Calculated properties

| Crystal | Space group | System | Theory | Remark | Volume per atom [A^3/atom] | measured |
|---|---|---|---|---|---|---|
| Ti2Ta5 | I4/mmm | (100) in-plane biaxial strain of -3.6% | PET-OMAD-S (machine-learned potential) | - | 16.9 | - |
| GaNbO4 | P1 | P1 order with 59% unlike pairs | r2SCAN meta-GGA | - | 12.8 | GaNbO4 (C2): volume 12.59 Å³/atom (diffraction) |
| V8Ga4BC3 | R3m | (0001) in-plane biaxial strain of +0.8% | PET-MAD-S 1.6 (machine-learned potential) | - | 12.1 | - |
| V11Co | Immm | - | r2SCAN meta-GGA | - | 12.9 | - |
| K2CdGe | Cmcm | at 1 GPa | DFT (PBEsol) | - | 31.0 | - |
| InGaO3 | Cmc21 | (010) in-plane biaxial strain of +2% | HSE06+D3 | - | 12.9 | unstrained InGaO3 (P63/mmc): volume 11.42 Å³/atom (diffraction) |
| CsRbK4I6 | C2/m | - | PET-OMat-S (machine-learned potential) | - | 49.7 | - |
| K2Li4SbAs | Pmm2 | (001) in-plane biaxial strain of +0.75% | r2SCAN meta-GGA | - | 25.6 | - |
| GeSb2S4 | I-4m2 | - | DFT (PBEsol) | - | 22.4 | - |
| ZrSeTe | I212121 | +1% uniaxial strain along [010] | PET-OMat-S (machine-learned potential) | - | 38.2 | - |
| Ba2Ir2Al7Ga | P2/m | - | HSE06 hybrid DFT | - | 21.3 | - |
| Sr2GaO3Br | P4/nmm | at a pressure of 9 GPa | DFT (PBEsol) | - | 14.7 | - |
| Co3Ni | I4/mmm | -1% uniaxial deformation along [110] | MEAM (force field) | - | 11.0 | - |
| C12H4F4Cl2O2 | P-1 | - | rVV10 | - | 12.3 | - |
| Cr3Au7 | C2/m | - | DFT (PBEsol) | not the ground state | 16.4 | - |
| C4H20B4Cl2P2O6 | P-1 | - | rVV10 | - | 10.0 | - |